Simulation summary

PbHgS2 (I-42d) | PET-MAD-S 1.6 (machine-learned potential) (remark: without LO-TO splitting) | ω_max(Γ) 267 1/cm
MgAg2GeTe4 (Ama2) | PET-OMAD-S (machine-learned potential) | polycrystalline shear wave velocity 1.595 km/s | Θ_D (elastic) 169.6 K
VPb2 (P6222) | DFT (PBEsol) (remark: not the ground state) | total magnetic moment per atom 0.40 μ_B/atom
Cd3SbBr3 (Pm) | DFT (PBEsol) | harmonic mean of the directional hole effective masses 0.184 mₑ | G_Hill 4.93 GPa | VRH-averaged elastic modulus E 12.87 GPa | Poisson's ratio (Voigt–Reuss–Hill average) 0.305 | polycrystalline longitudinal sound velocity 1.964 km/s
AgMnTiSe4 (Imma) | r2SCAN meta-GGA | volume 22.7 Å³/atom
Y3Co3Ge (Cmcm) | DFT-LDA | mean density of states in a window of roughly ±0.4 eV centred on E_F 1.130 states/eV per atom
Hf3TiC3N (Amm2) | DFT (PBEsol) | heat of formation -1.25 eV/atom
MnCo3 (P63/mmc), +1% biaxial strain in the (0001) plane | DFT (PBEsol) | mean density of states in a window of roughly ±0.2 eV centred on E_F 1.627 states/eV per atom | spin polarization near E_F 46.04 % | maximum spin magnetic moment on a single atom 0.606 Bohr magnetons | total energy per atom referenced to zero strain 3.636 meV/atom | average in-plane normal stress (+ tensile, − compressive) 5.499 GPa; vs experimental value: unstrained Co0.75Mn0.25 (alloy, Fm-3m): ordered moment = 0.6 μB (for Co, average moment)
ordered YAs0.75P0.25 (Pm-3m) | DFT (PBEsol) | polycrystalline longitudinal sound velocity 5.432 km/s | polycrystalline shear wave velocity 3.232 km/s | Θ_D (elastic) 373.0 K
Ta2Ga (I4/mmm), on the lattice of Ta2Cd | SOGGA | bulk modulus 112 GPa
KLa2NbO6 (C2/m) | r2SCAN meta-GGA | volume 15.8 Å³/atom
Zr3TiO8 (P-43m) | HSE06 hybrid DFT | heat of formation -3.53 eV/atom